Computed values

At the the study of doping limits (r²SCAN+rVV10, against HSE06's band edges) level, MgCd2ZnSe4 (I-4) shows an n-type dopability limit below the conduction-band minimum (CBM) of -0.42 eV, a p-type Fermi-level pinning energy above the valence-band maximum of 0.00 eV and a larger of the n-type and p-type doping limits of 0.00 eV.

According to HSE06 hybrid DFT, RbGa3 (I-4m2) has a calculated lowest direct bandgap of 0.78 eV.

According to band alignment in G0W0 (on r²SCAN's bands), a (010)-oriented LiGeON surface (Pca21) has an E_vac − E_VBM at the G0W0 level of 7.54 eV, a G0W0 electron affinity of 1.65 eV, a CBM energy above the H⁺/H₂ redox level at pH 7 (G₀W₀) of 2.38 eV, a G0W0 driving force for oxygen evolution at pH 7 of 2.28 eV and a lesser of the water reduction and oxidation margins at pH 7 from G_0W_0 band edges of the most stable face of 2.28 eV.

According to HSE06 hybrid DFT, BaNd2S4 (Pnma) (remark: 4f levels left out) has a calculated lowest direct bandgap of 2.47 eV and a calculated band gap with SOC of 2.45 eV.

According to the Hubbard-I limit (on PBEsol, with multiplets scaled to measurement), Gd3AlO6 (Cmc21) has a Hubbard-I f-ion valence of 3 and a valence-band-to-f charge-transfer energy in the Hubbard-I approximation of 8.2 eV.

According to r2SCAN meta-GGA, MoNi9Zn2 (P4/mmm) has an rms Fermi velocity of 2.33 10⁵ m/s, a plasma frequency along the a axis of 2.93 eV, a plasma frequency ω_p along b of 2.93 eV and a plasma frequency along the c axis of 1.11 eV.

At the r2SCAN meta-GGA level, Co2GaGe2 (P-3m1) shows a formation energy of -0.07 eV atom⁻¹.

At the r2SCAN meta-GGA level, UVC2 (Pnma) shows a net spin moment of 0.00 μ_B/atom.

According to HSE06 hybrid DFT, PbUO4 (Pbcm) has a formation energy of -2.61 eV atom⁻¹.

At the r2SCAN meta-GGA level, the (0001) surface of Zr2NbAlB8 (P6/mmm) shows a surface energy per unit area of 1.45 J m⁻².

According to r2SCAN meta-GGA, the (11-2) surface of SrCaYBiO6 (P-1) has a surface energy per unit area of 1.23 J m⁻².

At the r²SCAN+rVV10 level, Ba2CuO2Br (R-3m) shows an atomic volume of 25.7 Å³ per atom. As measured, it has a volume of 25.94 Å³/atom (diffraction).

At the r2SCAN meta-GGA level, Ta24W7Bi (Fm-3m) shows a compression modulus of 219 GPa.

According to r²SCAN+D4, Bi2Se2S (R-3m) has a formation energy of -0.45 eV atom⁻¹.

At the r2SCAN meta-GGA level, BaGaN (C2/m) shows a compression modulus of 47 GPa.

At the r²SCAN+rVV10 level, LiZnAsO4 (I-4) shows a calculated VBM–CBM gap of 3.83 eV.

According to revTPSS, Y5Pb3 (P63/mcm) has a density of 7.66 g/cm³ and a density of states at the Fermi level of 0.58 per eV per atom.

According to r²SCAN+rVV10, CuScSeS (C2/m) has a formation energy of -1.40 eV atom⁻¹.

At the r²SCAN+rVV10 level, Mo3N2 (R-3m) shows an atomic volume of 11.1 Å³ per atom.

At the PBE0 level, Ba3La8PdF32 (P1) shows a formation energy of -4.08 eV atom⁻¹.

According to r2SCAN meta-GGA, the (011) surface of MnP-type NiSi (Pnma) (no spin) has a work function φ of 4.79 eV. When NiSi (Pnma) is measured, the work function is 4.82 eV.

According to r2SCAN meta-GGA, MgHf3O (Cmcm) has an atomic volume of 17.8 Å³ per atom.

According to r2SCAN meta-GGA, a (211)-oriented RuIr3O8 surface (Immm) (slab: large) has a ΔE_S* (r2SCAN) of -0.36 eV.

According to r²SCAN+rVV10, Rb4MgF6 (R-3c) has an atomic volume of 18.3 Å³ per atom.

According to r²SCAN+U+rVV10, NiFeO(PO4) (Pnma) has an atomic volume of 10.7 Å³ per atom. Measurements on NiFeO(PO4) (Pnma) find a volume of 10.75 Å³/atom (diffraction).

According to r2SCAN meta-GGA, ordered Zr3Ge0.0625Si0.9375 (P1) has a net spin moment of 0.00 μ_B/atom.

According to r2SCAN meta-GGA, a (11-20)-oriented ordered Hg0.2Cd0.8Te surface (R3m) has an ionization energy of 5.41 eV.

At the HSE06 hybrid DFT level, Rb4HgSe3 (Cc) shows a calculated lowest direct bandgap of 2.49 eV and a calculated band gap with SOC of 2.42 eV.

According to r2SCAN meta-GGA, the (31-1) surface of Pd6Ag3Ge (P21/m) has a surface energy per unit area of 1.23 J m⁻².

At the r2SCAN meta-GGA level, the (1-10) surface of Fe19Si12O48 (P-1) shows a work function φ of 5.61 eV.

At the the study of a defect (r²SCAN, against HSE06's band edges) level, substitutional Sb on the S site in ordered Hg0.25Zn0.75S (Pmn21) shows a defect formation energy E_f (E_F at midgap, most favorable chemical potentials) of 2.48 eV.

According to r2SCAN meta-GGA, HfSiAs (P4/nmm) (remark: with most of the surface rearranged) has an elongation of the Wulff polyhedron of 1, a flatness of the Wulff polyhedron of 1.59, a dominant facet family's share of the equilibrium crystal shape (ECS) area of 34.7 %, an average surface energy of the equilibrium crystal shape of 1.20 J m⁻², a ΔE_f (5 nm particle) of -0.571 eV atom⁻¹ and a sphericity of the equilibrium crystal shape of 0.90.